DFT results

With SevenNet-0 (machine-learned potential), we obtain for chalcopyrite zinc germanium diarsenide (-3% uniaxial strain along [100]) an E_strain of 2.172 meV/atom and an applied uniaxial stress (σ > 0 for tension) of -0.961 GPa.

With HSE03, we obtain for ScCo2Al [Fm-3m, cubic] (remark: doubtful: the run may have ended in a false, metastable or unconverged electronic or spin state) a density of states N(E) averaged over approximately EF ± 0.2 eV of 0.060 states/eV per atom.

As measured, CuGaSe2 (I-42d) has a band gap of 1.7 eV (experimental value quoted from Samanta). With r2SCAN+D3(BJ), we obtain for chalcopyrite CuGaSe2 [I-42d] a calculated VBM–CBM gap of 0.56 eV.

Calculations on Hf2AlSi2 [Immm, orthorhombic] with HSEsol yield a density of states N(E) averaged over approximately EF ± 0.2 eV of 0.340 states/eV per atom.

Calculations on TaNiSi [F-43m] (+2% biaxial strain in the (001) plane) with GGA-PBEsol yield a density of states N(E) averaged over approximately EF ± 0.2 eV of 0.749 states/eV per atom, an average electron speed at the Fermi level of 3.750 10⁵ m/s, a direction-averaged Drude plasma frequency of 4.608 eV, an ab-plane unscreened plasma frequency of 4.552 eV, an unscreened plasma frequency along c of 4.718 eV and a (ρλ)_avg over directions of 9.358 10⁻¹⁶ Ω m².

Calculations on ReSSe [P-3m1, trigonal] with optB88-vdW yield a lowest Γ-point phonon frequency excluding acoustic modes (imaginary reported as negative) of 16.75 cm⁻¹.

Measurements on WS2 (P63/mmc) at ambient pressure find a thermal conductivity of 53 W/(m K) (bilayer), a thermal conductivity of 124 W/(m K) (in the basal plane, 295 K) and a thermal conductivity of 1.7 W/(m K) (along c, 295 K). With r2SCAN+D3(BJ), we obtain for 2H-tungsten(IV) sulfide (at 2 GPa) a lowest Γ-point phonon frequency excluding acoustic modes (imaginary reported as negative) of 31.99 cm⁻¹, an isotropic average of the lattice thermal conductivity tensor at 300 K of 136.7 W/(m·K), an in-plane (⊥ c) lattice thermal conductivity at 300 K of 201.5 W/(m·K), a κL,c(300 K) of 7.076 W/(m·K) and a direction-averaged lattice contribution to the thermal conductivity at 300 K with every element isotopically pure of 192.5 W/(m·K).

Calculations on AgHg2BS4 [I-4, tetragonal] with r2SCANh yield a calculated minimum vertical band gap of 1.177 eV.

With GGA-PBEsol, we obtain for MgCd2ZnO4 [Amm2] an electron effective mass m* of 0.10 m0.

Calculations on Rb2AuI [R-3m] with GGA-PBEsol yield a heat of formation of -0.84 eV per atom.

With BEEF-vdW, we obtain for L21 ScCu2Ga a density of states N(E) averaged over approximately EF ± 0.2 eV of 0.358 states/eV per atom and an average electron speed at the Fermi level of 6.033 10⁵ m/s.

With PBEsol+DMFT, we obtain for NiB4 [R-3m, rhombohedral] (-2% biaxial strain in the (0001) plane) a maximum dynamically screened moment of a d shell in the paramagnetic state of 0.000 μ_B, a max. instantaneous d moment of 1.046 μ_B and a quasiparticle mass enhancement 1/Z of 1.061.

With AK13, we obtain for Ba3Sb2O8 [R-3m, rhombohedral] (on the lattice of Ba3As2O8) a calculated VBM–CBM gap of 4.22 eV.

With DD-RSH-CAM, we obtain for CsRbTe [P4/nmm] (+3% biaxial strain in the (001) plane, other dimensions held) a calculated minimum vertical band gap of 3.645 eV.

With GGA-PBEsol, we obtain for K2ScH5 [P4/mmm, tetragonal] a C13 of 5.13 GPa, a C33 of 62.08 GPa, a C44 of 6.37 GPa, a polycrystalline Poisson's ratio ν (Hill average) of 0.252, a longitudinal wave speed cL in a polycrystal of 4.412 km/s and a transverse wave speed cT in a polycrystalline solid of 2.541 km/s.

With GGA-PBEsol, we obtain for Mg2BiSbO6 [R-3] a compression modulus of 147 GPa.

Calculations on CsKRb2Mg4P4 [I4mm, tetragonal] (+2% biaxial strain in the (100) plane) with evGW@r2SCAN yield a calculated VBM–CBM gap of 2.69 eV.

Calculations on Pt6CdAg3 [Pm] (+2.25% biaxial strain in the (010) plane) with HSE12s yield a calculated VBM–CBM gap of 0.00 eV.

Calculations on Sn2PbSi5 [Cm, monoclinic] with r²SCAN (remark: without LO-TO splitting) yield a highest Γ-point phonon frequency of 483 cm⁻¹.

With PET-OMat-S (machine-learned potential), we obtain for wurtzite boron monophosphide (-1.6% uniaxial strain along [11-20]) a lowest Γ-point phonon frequency excluding acoustic modes (imaginary reported as negative) of 210.8 cm⁻¹.

Calculations on strontium molybdenum trioxide [C2/m, monoclinic] with PET-MAD-S 1.6 (machine-learned potential) yield a V/N of 12.5 A^3/atom.

Calculations on PtTiNb2S8 [P3m1] (-1.2% biaxial strain in the (0001) plane) with HSE12s+SOC yield a calculated VBM–CBM gap of 0.00 eV.

With GGA-PBEsol, we obtain for Sc2Ru3Sn [Cmmm, orthorhombic] (remark: without LO-TO splitting) a highest Γ-point phonon frequency of 264 cm⁻¹.

With MS1, we obtain for La2Ru4ZnSn3 [P-4m2, tetragonal] a density of states N(E) averaged over approximately EF ± 0.2 eV of 0.454 states/eV per atom.